r2SCAN run on ZnCu₂GeSeS₃ (Cm) finished: G-modulus = 35 GPa, E = 92 GPa
PBEsol run on tantalum nitride (Ta₅N₆) (P6₃/mcm) finished: G-modulus = 186 GPa, E = 465 GPa
r2SCAN+U run on CrNbO₄ (chromium orthoniobate) (C2/m) finished: G-modulus = 57 GPa, E = 153 GPa [experiment: CrNbO4 (alloy, P42/mnm): shear modulus = 100 GPa, Young's modulus = 253 GPa]
r2SCAN+rVV10 run on n = 3 Ruddlesden-Popper Ti₃Ca₄O₁₀ finished: G-modulus = 90 GPa, E = 229 GPa